compound, space group, system, method, result, experimental value
FeAlGe, P4/nmm, strained +6.75% in shear between [110] and [001], PET-OMat-S (machine-learned potential), lowest optical phonon at the zone centre (negative if imaginary) 150.2 cm⁻¹, -
CdP2, Pna21, "ε_[010] = -1%, uniaxial", DFT (r2SCAN), lattice constant a 9.964 Å; lattice constant b 5.378 Å; lattice constant c 5.219 Å; density 4.141 g/cm³; mean distance to the nearest neighbour 2.298 Å; shortest distance from Cd to its first shell of neighbours 2.551 Å, "CdP2 (Pna21): a = 9.9, b = 5.408, c = 5.171 Å (diffraction, on the paper's own axes); unstrained CdP2 (α, Pna21): density 4.19 g/cm³ (single crystal, directly measured density)"
Sc2InYN4, C2/m, -, PET-OMat-S (machine-learned potential), bulk modulus 172 GPa, -
PbCdSn2Te3Se, Pmmm, -, DFT (LDA), highest zone-centre vibration of the computed cell 121.4 cm⁻¹, -